1. MgHgZn₂S₄ [No. 121]: hybrid DFT (HSE06) heat of formation -0.9 eV/atom
2. A15 Ti₃Ir: DFT (r2SCAN) cell length a 4.995 angstrom, density ρ 8.947 g cm⁻³, average nearest-neighbor distance 2.571 angstrom, shortest interatomic distance involving Ir 2.793 angstrom; vs measured: a = 5 Å (A15)
3. La₂BiTe [No. 59]: hybrid DFT (HSE06) density of states N(E) averaged over approximately E_F ± 0.4 eV 0.410 states/eV per atom
4. CrSi [P213], +1.5% biaxial strain in the (111) plane: BEEF-vdW V/N 12 Å³/atom; vs measured: unstrained CrSi (P213): volume = 12.33 Å³/atom (diffraction)